Calculated properties

Task: estimate the revTPSS result for rock salt HfC.
Answer: volume 12.4 Å³/atom

Q: What does B3LYP give for Re2P (Pnma)?
A: The lattice parameter a is 5.553 Å, the b-axis lattice constant is 2.981 Å and the lattice parameter c is 10.185 Å.
Experimentally, it has a = 5.54, b = 2.939, c = 10.04 Å (diffraction, on the paper's own axes).

Q: What does r2SCAN+rVV10 give for double perovskite Cs2TlAgBr6?
A: The ΔE$_{f}$ is -1.22 eV per atom.

Q: What does HSE06 give for NaBa2Cu3S5 (C2/m)?
A: The volume is 21.5 Å³/atom.
Measurements on it find a volume of 21.12 Å³/atom (150 K, diffraction).